Calculated properties

Task: estimate the BEEF-vdW result for a neutral Mo vacancy (V_Mo) (8-fold site) in intermetallic Ta2WMo2 [Fmm2] (35-atom cell).
Answer: DOS within ~0.4 eV of E_F 0.715 states/eV per atom

Q: What does HSE06 give for Cu3Ga3SiSe8 [P-4]?
A: The calculated widest DOS gap near the Fermi level E_F is 1.991 eV and the calculated energy gap between occupied and unoccupied states is 1.991 eV.

Q: What does MACE-MPA-0 (machine-learned potential) give for intermetallic CaSr3Ni [Fmm2]?
A: The mean atomic volume is 42.5 Å^3/atom.

Q: What does r2SCAN+rVV10 give for neutral N at an interstitial site (N_i) in Ti3Rh2NiGaAl2 [Amm2] (27-atom cell, from the pure elements)?
A: The formation enthalpy is -0.42 eV.

Q: What does r²SCAN give for a Co substitutional on Cr (Co_Cr) in intermetallic CrPt2Ni [P4/mmm] (1 in 8)?
A: The DOS within ~0.4 eV of E_F is 0.921 states/eV per atom, the spin polarization near E_F is 13.76 %, the net μ_spin per cell is 31.07 μ_B and the maximum spin magnetic moment on a single atom is 3.146 μ_B.

Task: estimate the LDA result for intermetallic TiTaWAl [P4mm].
Answer: DOS within ~0.2 eV of E_F 0.574 states/eV per atom and ⟨v_F⟩ 2.879 10⁵ m/s

Q: What does r2SCAN+SOC give for a neutral Zr antisite on the Pt site (Zr_Pt) (next to 4 Mg and 4 Zr) in intermetallic Mg2ZrPt3 [P-3m1] (36-atom cell)?
A: The DOS within ~0.4 eV of E_F is 0.550 states/eV per atom.

In experiments on BaPtGe (P213), a = 6.747 Å (diffraction).
Q: What does r²SCAN give for barium platinum germanide (BaPtGe) [P213]?
A: The unit-cell parameter a is 6.791 angstrom.

Q: What does TASK give for the (110) surface of YAgS2 [C2/m] (11.5 Å film)?
A: The calculated bandgap is 3.26 eV.

Q: What does LDA give for a Te substitutional on Br (Te_Br) in WCl3Br [C2/m] (1 in 6) (remark: doubtful: it includes the strain energy of another functional's geometry)?
A: The energy of substitution is 1.94 eV.

Task: estimate the PBEsol result for P substituting for N in Ca2CoNiN2 [P42/mnm] (1 in 8).
Answer: energy of substitution 1.95 eV

In the lab, undoped AgCd2GaS4 (Pmn21) shows a band gap of 2.28 eV (single crystal, 297 K, optical absorption edge).
Task: estimate the HSE06 result for an O substitutional on S (O_S) (site 3 of 3) in silver cadmium gallium sulfide (AgCd2GaS4) [Pmn21] (1 in 16).
Answer: calculated widest DOS gap near the Fermi level E_F 2.135 eV and calculated energy gap between occupied and unoccupied states 2.135 eV

Task: estimate the PBEsol result for intermetallic TiIrZn2(010) surface [P21/m] (8.5 Å film).
Answer: γ_surf 1.82 J/m^2

Task: estimate the HSEsol result for HfZr2Pt2NiAl3 [Amm2].
Answer: DOS within ~0.4 eV of E_F 0.252 states/eV per atom

Task: estimate the r²SCAN result for the (110) surface of In3Se2S2 [C2/m] (14.8 Å film).
Answer: electron affinity (EA) 5.04 eV

Task: estimate the PBEsol result for intermetallic Pd2Au2Cu [C2/m].
Answer: formation energy from the elements -0.09 eV/atom

Task: estimate the HSE06 result for intermetallic Mg5LaAg4(110) surface [P4/mmm] (9.3 Å film).
Answer: DOS within ~0.2 eV of E_F 0.414 states/eV per atom

Task: estimate the r²SCAN result for a Cu substitutional on Ge (Cu_Ge) in barium gallium aluminum germanide (Ba2Ga3Al4Ge) [P-4m2] (1 in 4).
Answer: DOS within ~0.4 eV of E_F 0.256 states/eV per atom

Q: What does HSE06 give for intermetallic TaFe4Al3(110) surface [P4/mmm] (4.1 Å film) (remark: doubtful)?
A: The spin polarization near E_F is 13.95 %.

Task: estimate the r²SCAN result for intermetallic Sr4YPt4 [C2/m].
Answer: mean nearest-neighbour (NN) distance of yttrium for a coordination number of 4 2.854 angstrom and mean nearest-neighbour (NN) distance of strontium for a coordination number of 4 3.157 angstrom

Q: What does r²SCAN give for Pd substituting for Al in Zr3AlC2 MAX phase [P63/mmc] (1 in 6)?
A: The energy of substitution is 0.05 eV.

Task: estimate the PBEsol result for the (101) facet of iridium silicide (Ir3Si) [I4/mcm] (4.4 Å film).
Answer: DOS within ~0.2 eV of E_F 1.095 states/eV per atom

Q: What does MACE-MPA-0 (machine-learned potential) give for chromium niobium molybdenum nitride (Cr2NbMoN4) [P3m1]?
A: The mean atomic volume is 9.5 Å^3/atom.

Q: What does PBEsol give for intermetallic Mg3Y3Cu2Ga(10-10) surface [P-62m] (12.9 Å film)?
A: The calculated bandgap is 0.00 eV.